Simulation summary

According to GGA-PBEsol, NbTeF2 (P4/mmm, tetragonal) has a bulk modulus K of 92 GPa.
At the optB88-vdW level, VTa2C3 (P-3m1, trigonal) (uniaxially strained by -2.4% along [0001], zero transverse strain) shows a calculated VBM–CBM gap of 0.00 eV.
According to revPBE, AgCsF2 (R-3m, rhombohedral) has an average electron effective mass of 0.49 m0.
At the PBE+D3 level, ordered Mg0.5Zn0.5O (R-3m, rhombohedral) (under biaxial strain of +2.4% in the (0001) plane) (remark: doubtful) shows a wavenumber of the lowest-lying optical phonon at the Brillouin zone centre (negative if imaginary) of 163.8 1/cm.
According to PET-OMat-S (machine-learned potential), Y2O3 (yttrium oxide) (R-3c, rhombohedral) (under biaxial strain of -0.8% in the (11-20) plane) has an elastic strain energy of 1.260 meV atom⁻¹ and an average in-plane stress (tensile positive) of -1.807 GPa.
According to PET-OMAD-S (machine-learned potential), Ge3C (P3m1, trigonal) (remark: without LO-TO splitting) has a maximum zone-center phonon frequency (no LO-TO splitting) of 650 1/cm.
At the SevenNet-0 (machine-learned potential) level, WCo (P-6m2) shows an E_f of 0.08 eV per atom.
According to RPBE, GaIn2Lu (P4/mmm, tetragonal) (+1.6% uniaxial strain parallel to [100]) has a DOS within ~0.2 eV of E_F of 0.399 states/eV per atom, an average v_F of 7.742 10⁵ m/s and a uniaxial stress (tension positive) of 1.260 GPa.
According to PBEsol+D3(BJ), Bi2O2Se (bismuth oxyselenide) (I4/mmm, tetragonal) has a cell volume per atom of 18.0 A^3/atom. In experiments on it, the volume is 18.49 Å³/atom (diffraction).
According to GGA-PBEsol, AlSc5N6 (P2/m, monoclinic) (-1% uniaxial strain parallel to [001]) has an elastic strain energy of 1.411 meV atom⁻¹ and a uniaxial stress (tension positive) of -4.069 GPa.
According to r²SCAN, SiC (silicon carbide) (Pmma, orthorhombic) (at 4 GPa) has a maximum first-shell C–neighbour separation r_max of 1.563 angstrom and a volumetric change of -1.970 %.
At the MACE-MPA-0 (machine-learned potential) level, double perovskite NbScBa2O6 shows a modulus of rigidity (Hill average) of 86.11 GPa, an E_Hill of 215.6 GPa, a Hill-averaged Poisson ratio of 0.252, a longitudinal acoustic velocity (polycrystalline average) of 6.663 km/s, an aggregate shear-wave velocity V_S of 3.837 km/s and a Θ_D (elastic) of 521.0 K.
At the r²SCAN+rVV10 level, CoPt2TiSi4 (Pm, monoclinic) shows a DOS within ~0.2 eV of E_F of 0.298 states/eV per atom.
According to PET-MAD-S 1.6 (machine-learned potential), Al4PAs3 (Pmm2) has a bulk modulus K of 70 GPa.
According to GGA-PBE, YAl2BN4 (P3m1) has a cell volume per atom of 11.2 A^3/atom.
According to HSE06@PBE, alpha-cesium tin bromide (+1% uniaxial strain parallel to [110]) has a calculated E_g^dir of 1.230 eV.
According to DFT-LDA, IrAuAg2 (Pmm2) has a DOS within ~0.2 eV of E_F of 0.740 states/eV per atom.
At the GGA-PBE level, CoEr3Si3 (C2/m, monoclinic) shows a cell volume per atom of 19.1 A^3/atom.
According to GGA-PBE, NiFeB2 (I-4m2, tetragonal) (under biaxial strain of +1.2% in the (100) plane) has a magnetic moment of 0.29 μB/atom.
According to GGA-PBEsol, Cd2Bi2S4IBr (Cm) (+1.2% biaxial strain in the (001) plane) has a cell volume per atom of 25.5 A^3/atom.
According to DFT-LDA, VTaS5 (Pm, monoclinic) has a mean first-shell distance at the S site of 2.358 angstrom.
According to GGA-PBEsol, ordered Sn1.5GeSi0.5N4 (C2/m, monoclinic) (+1% uniaxial strain parallel to [001]) has a unit-cell edge length a of 10.44 angstrom, a b-axis lattice constant of 6.045 angstrom, a length of lattice vector c of 6.155 angstrom, a density of 6.718 g/cc, a mean nearest-neighbour (NN) spacing of 1.990 angstrom and a smallest first-neighbour distance of nitrogen of 1.943 angstrom.
According to r²SCAN, NbZrN2 (Imma, orthorhombic) (-0.5% uniaxial strain parallel to [100]) has a unit-cell edge length a of 6.336 angstrom, a b-axis lattice constant of 8.997 angstrom, a length of lattice vector c of 6.371 angstrom, a density of 7.760 g/cc, a mean nearest-neighbour (NN) spacing of 2.241 angstrom and a smallest first-neighbour distance of niobium of 2.232 angstrom.
According to HSE, Ag2S (silver sulfide) (Fm-3m, cubic) (keeping the Na2S lattice) has a calculated VBM–CBM gap of 0.00 eV. Experimentally, unstrained Ag2S (P21/c) has a band gap of 1.14 eV.
At the GGA-PBE level, HfGe2SiO8 (P3, trigonal) (under biaxial strain of +1.2% in the (0001) plane) shows a relative change in the (0001) interplanar spacing of -0.353 %.
According to MACE-MPA-0+D3(BJ) (machine-learned potential), CdCsP3O6 (R3, rhombohedral) has an elastic tensor component C44 of 20.99 GPa, a Hill-averaged Poisson ratio of 0.310, a longitudinal acoustic velocity (polycrystalline average) of 3.780 km/s, an aggregate shear-wave velocity V_S of 1.984 km/s and a Θ_D (elastic) of 254.1 K.
At the revPBE level, ordered Zr0.5Ti0.5Si (Pmn2_1, orthorhombic) (under biaxial strain of -3% in the (001) plane) shows a DOS within ~0.2 eV of E_F of 0.318 states/eV per atom.
According to GGA-PBE, ordered Hf0.5Zr0.5TaO4 (P-4m2, tetragonal) (keeping the HfZrTi2O8 lattice) (remark: doubtful) has a DOS within ~0.4 eV of E_F of 0.583 states/eV per atom.
At the r²SCAN level, Hg3Se2Te (P-3m1, trigonal) shows a cell volume per atom of 25.2 A^3/atom.
At the CHGNet 0.3.0 (machine-learned potential) level, TaN (tantalum nitride) (P6_3/mmc, hexagonal) shows a cell volume per atom of 10.7 A^3/atom. Measurements on it find a volume of 9.89 Å³/atom (diffraction).
According to HSE, YAuS2 (P3m1, trigonal) has a calculated E_g^dir of 0.840 eV.
At the r²SCAN level, AgMo (Cmmm, orthorhombic) shows a calculated VBM–CBM gap of 0.00 eV.